| formula | symmetry | functional | energy of formation [eV/atom] | measured |
|---|---|---|---|---|
| DyMgCo | Cmcm | r²SCAN | -0.1 | - |
| CaV4O10 | Pmm2 | r2SCAN+U | -2.6 | - |
| Na2Ag4In3 | #164 | r²SCAN | -0.1 | - |
| Zr6NiAl2 | #189 | r²SCAN | -0.4 | - |
| Pb2TiO4 | #62 | r2SCAN+rVV10 | -2.1 | - |
| lithium aluminum selenide | #122 | r²SCAN | -1.3 | - |
| Hf3NbMn8 | #156 | r²SCAN | -0.2 | - |
| TiV2C2 | #166 | r²SCAN | -0.7 | - |
| Sc4TaRu5 | #123 | r2SCAN+rVV10 | -0.6 | - |
| LaCuZn | #189 | r²SCAN | -0.3 | - |
| NiGaSi | #216 | r²SCAN | -0.3 | - |
| Ni2NbBO6 | #62 | r2SCAN+U | -2.3 | - |
| α-ZnP2 | P43212 | HSE | -0.3 | formation enthalpy -101.7 kJ/mol (tetragonal, 298 K) |
| NbMnGe | #189 | r²SCAN | -0.4 | - |
| SrCu4Zn8 | #139 | r2SCAN+rVV10 | -0.1 | - |
| Cu12As4S13 | I-43m | r²SCAN | -0.3 | formation enthalpy -674 kJ/mol (at 298 K, by electromotive force measurements) |
| Mg3NiO4 | #221 | r²SCAN | -2.5 | - |
| Mg3Bi4Sb2 | #2 | r2SCAN+rVV10 | -0.1 | - |
| K5AuAs2 | P63/mmc | r2SCAN+rVV10 | -0.6 | - |
| TbNb6Sn6 | #191 | r²SCAN | -0.4 | - |
| Fe3Ni | #123 | r²SCAN | 0.0 | - |
| La2BeGa2O7 | #113 | HSE | -2.8 | - |
| YScSe2 | R-3m | r2SCANh | -1.9 | - |
| FeRh4Si2 | Pnma | r²SCAN | -0.6 | - |
| Y3ScO | #221 | r²SCAN | -1.2 | - |
| Hf2AuAl3 | #166 | r²SCAN | -0.6 | - |
| Ba3In2Sn3 | #63 | r2SCAN+rVV10 | -0.7 | - |
| RuTaO4 | Cmmm | r²SCAN | -2.1 | - |
| wurtzite-derived cadmium germanium nitride | - | r²SCAN | -0.1 | - |
| Zr3Ga | #86 | r²SCAN | -0.4 | - |
| Pa3Si | Pm-3m | r²SCAN | -0.3 | - |
| strontium diazenide | #139 | r2SCAN+rVV10 | -0.7 | - |